Calculated properties

Calculations on TaTi3C in Pm-3m, no. 221 with MACE-MPA-0 (machine-learned potential) yield a Voigt–Reuss–Hill shear modulus of 56.22 GPa, a modulus of elasticity (Hill average) of 150.1 GPa, an elastic stiffness c11 of 222.1 GPa, an elastic stiffness c12 of 116.0 GPa, an elastic stiffness c44 of 58.47 GPa and a νH of 0.335. With r2SCAN+D4, we obtain for SiP in C2/m, no. 12 (uniaxially strained by +3% along [010]) an atomic volume of 21 Å^3/atom. In the lab, unstrained SiP (Cmc21) shows a volume of 20.64 Å³/atom (293 K, diffraction). Calculations on La3Sb2Te in P-3m1, no. 164 with PET-OMat-S (machine-learned potential) yield an elastic stiffness c44 of 41.89 GPa, a νH of 0.280, an aggregate compressional wave velocity VP of 3.725 km s⁻¹, a transverse acoustic velocity vT in polycrystalline form of 2.059 km s⁻¹ and a θD^el of 209.2 K. Calculations on BiSrAsO6 in P312, no. 149 ((0001) plane strained biaxially by +1.2%) with PET-OMAD-S (machine-learned potential) (remark: without LO-TO splitting) yield a top zone-centre optical mode of 622 1/cm. With PBEsol, we obtain for WLuMgCaO6 in Cm, no. 8 an atomic volume of 12 Å^3/atom. With HSE12s+SOC, we obtain for ScZn3InO6 in R3m (at 2 GPa) a computed energy gap of 3.5 eV. With PBEsol, we obtain for gamma-P3N5 in Imm2, no. 44 (under 4 GPa) (remark: without LO-TO splitting) a top zone-centre optical mode of 1165 1/cm. Calculations on Cd4MgS4Te in I-4m2 with r2SCAN yield a mass per unit volume of 4.563 g cm⁻³, an average distance from each atom to its closest neighbor of 2.557 Å, an a of 4.250 Å, a cell length c of 29.41 Å and an avg. NN distance at the Mg site (4 neighbors) of 2.473 Å. Calculations on Ti4Ag in I4/mmm, no. 139 with HSE06 (remark: without LO-TO splitting) yield a top zone-centre optical mode of 272 1/cm. With LDA, we obtain for CuAuBr6 in R-3, no. 148 a formation energy per atom of -0.4 eV/atom. With WC, we obtain for Sc2S in P-3m1, no. 164 (uniaxially strained by +2.4% along [1-100]) a minimum optical phonon frequency ω_min at the Γ point (imaginary modes negative) of 177.6 1/cm. With PBEsol, we obtain for GaInLi2Te4 in I-4, no. 82 a hole effective mass mh* harmonically averaged over directions of 0.362 m₀, a Voigt–Reuss–Hill shear modulus of 11.35 GPa, a modulus of elasticity (Hill average) of 29.95 GPa, an elastic stiffness c11 of 36.69 GPa and an elastic stiffness c12 of 19.95 GPa.